DFT (PBEsol) run on BaGa4Al3 (P4/mmm, No. 123), Hg dopant on an Al site (Hg_Al) (8-fold site), substitution level 1/12 finished: density of states within about 0.4 eV of the Fermi level = 0.298 states/eV per atom
r2SCAN meta-GGA run on (110)-oriented Hf4TiN5 surface (I4/m, No. 87), d_slab = 14.9 Å finished: surface energy = 2.4 J/m2
DFT (PBEsol) run on ScAg4 (I4/m, No. 87) finished: volume = 17 Å³/atom; vs measured: volume 17.58 Å³/atom (diffraction)
r2SCAN meta-GGA run on CsBeBr3 (Cmc2_1, No. 36), Se dopant on a Br site (Se_Br) (next to 2 Be), substitution level 1/18 finished: net spin moment of the cell = 1 μB, largest spin moment on one atom = 0.493 μB
r2SCAN+rVV10 run on Ac2MnO2Se2 (P-1, No. 2), neutral interstitial Se (Se_i), 28-atom supercell, elemental reference states (remark: doubtful: it includes the strain energy of another functional's geometry) finished: formation energy = 1.4 eV
HSE06 hybrid DFT run on H2V2O5 (C2/m) (remark: doubtful) finished: computed band gap = 2.1 eV; vs measured: H2V2O5 (C2/m): optical gap 1.2 eV (nanostructure, absorption onset from reflectance)
r2SCAN meta-GGA run on Cu3SbS4 (Pmn2_1, No. 31), Fe dopant on a Cu site (Fe_Cu) (site 1 of 2), substitution level 1/12 finished: lattice constant a = 7.555 Å, lattice constant b = 6.530 Å, lattice constant c = 6.331 Å, mean distance from the doped site to its 4 nearest neighbours = 2.279 Å, change in volume per atom = 0.876 %
DFT (PBEsol) run on (110)-oriented Hf2Pt2GaBi surface (I-42d, No. 122), d_slab = 6.7 Å finished: surface energy = 1.7 J/m2
vdW-DF3-opt2 run on Ba2SrCa (F-43m, No. 216), Zr dopant on a Ca site (Zr_Ca), substitution level 1/8 (remark: doubtful: it includes the strain energy of another functional's geometry) finished: substitution energy = 2.1 eV
HSE06 hybrid DFT run on (100)-oriented BaRuIrGe2 surface (I-4m2, No. 119), d_slab = 4.3 Å finished: computed band gap = 0.0 eV
HSE06 hybrid DFT run on Hf2SiAsTe2, neutral Hf-on-Te antisite in a sheet, 54-atom cell (remark: doubtful) finished: work function = 4.1 eV
r2SCAN meta-GGA run on (010)-oriented V11Cr surface (Cmmm, No. 65), d_slab = 6.3 Å finished: density of states within about 0.2 eV of the Fermi level = 1.470 states/eV per atom
DFT-LDA run on Ni2CuIn2 (P-3m1), (10-10) surface, 3.6 Å film (remark: doubtful: it includes the strain energy of another functional's geometry) finished: surface energy = 1.7 J/m2
DFT (PBEsol) run on (10-10)-oriented LiLaAg2P2 surface (P-3m1, No. 164), d_slab = 3.7 Å finished: mean distance to the nearest neighbour = 2.550 Å, distance between the film's outermost nuclei = 2.695 Å, shortest distance between two atoms = 2.446 Å
DFT (PBEsol) run on V4CrCo (P4/mmm), neutral O interstitial, 24-atom cell, from the pure elements finished: formation energy = -2.4 eV
vdW-DF3-opt2 run on (010)-oriented Ga3Al2N2Sb3 surface (Cm, No. 8), d_slab = 7.7 Å finished: electron affinity = 4.0 eV
HSEsol run on Hf4PtAu7Al4 (F-43m, No. 216), far configuration finished: density of states within about 0.4 eV of the Fermi level = 0.229 states/eV per atom
DFT-LDA run on ThSi2-type YSi2 (I41/amd), Al substituting for Si, 1 in 20 (remark: doubtful: it includes the strain energy of another functional's geometry) finished: substitution energy = -0.1 eV
PBEsol+DMFT run on Cr2TaNbC4 (R-3m, No. 166), Hf dopant on a Nb site (Hf_Nb), substitution level 1/4 finished: largest lasting moment of a d shell in the paramagnet = 1.064 μB, largest instantaneous moment of a d shell = 2.113 μB
BEEF-vdW run on (100)-oriented CaMnRuSi2 surface (I-4m2, No. 119), d_slab = 4.0 Å finished: density of states within about 0.2 eV of the Fermi level = 0.595 states/eV per atom, spin polarisation near the Fermi level = 16.14 %, largest spin moment on one atom = 3.610 μB
r2SCAN meta-GGA run on CaIrO3-type magnesium metagermanate, vanadium dopant on a Ge site, substitution level 1/6 finished: net spin moment of the cell = 1 μB, largest spin moment on one atom = 0.859 μB
r2SCAN meta-GGA run on (001)-oriented Ti3CuGa3 surface (C2/m, No. 12), d_slab = 13.4 Å finished: mean distance to the nearest neighbour = 2.535 Å, distance between the film's outermost nuclei = 11.86 Å, shortest distance between two atoms = 2.381 Å
OFR2 run on Ga6PAs2Sb3 (P3m1, No. 156), neutral antisite Sb on the P sublattice (Sb_P), 48-atom supercell, elemental reference states (remark: doubtful: it includes the strain energy of another functional's geometry) finished: formation energy = 0.3 eV
r2SCAN meta-GGA run on KMgCl3 (P4/mbm), Te substituting for Cl (4-fold site), 1 in 24 finished: net spin moment of the cell = 1 μB, largest spin moment on one atom = 0.529 μB
r2SCAN meta-GGA run on LaGe2NbO8 (I-4) finished: lattice constant a = 4.930 Å, lattice constant c = 11.21 Å
r2SCAN+D3(BJ) run on Nb2Ir2In (P4/mbm, No. 127), Ge dopant on an In site (Ge_In), substitution level 1/6 finished: substitution energy = 0.7 eV
r2SCAN meta-GGA run on Ga3Al4BN8 (Cm), Pb substituting for Ga (site 2 of 2), 1 in 12 finished: net spin moment of the cell = 1 μB, largest spin moment on one atom = 0.218 μB
HSE06 hybrid DFT run on (110)-oriented Sc3Ni2Ga surface (P4/mmm, No. 123), d_slab = 6.7 Å finished: work function = 3.7 eV
r2SCAN+D3(BJ)-ATM run on La3AlO6 (Cmc2_1, No. 36), Br dopant on an O site (Br_O) (site 3 of 4), substitution level 1/24 finished: computed widest gap near the Fermi level = 3.092 eV, computed gap between filled and empty levels = 1.244 eV
HLE17 run on GaAlNP (Pmc2_1, No. 26), S dopant on a N site (S_N), substitution level 1/8 finished: computed widest gap near the Fermi level = 0.948 eV, computed gap between filled and empty levels = 0.000 eV
DFT-LDA run on V2CoAl (I4/mmm), neutral V-on-Al antisite, 32-atom cell finished: density of states within about 0.4 eV of the Fermi level = 1.026 states/eV per atom, spin polarisation near the Fermi level = -0.09 %, largest spin moment on one atom = 0.051 μB
HSE06 hybrid DFT run on CdHg3ZnTe5 (Imm2, No. 44) finished: lattice constant a = 4.581 Å, lattice constant b = 4.584 Å, lattice constant c = 32.41 Å, density = 6.917 g/cm³, mean distance to the nearest neighbour = 2.793 Å, shortest distance between two atoms = 2.701 Å